First-principles data

1. orthorhombic Ru2Si3: vdW-DF3-opt2 formation energy per atom -0.6 eV/atom
2. Ni2TiAl [Fm-3m]: revPBE+D3 formation energy per atom -0.7 eV/atom
3. KCu3S2 [C2/m]: r2SCAN V/N 18 Å³/atom [lab value: volume 18.23 Å³/atom (diffraction)]
4. β-SrCN2 [R-3m]: rev-vdW-DF2 unit-cell parameter a 3.950 Å, lattice constant c 15.169 Å [lab value: a = 3.973, c = 15.028 Å (293 K, diffraction)]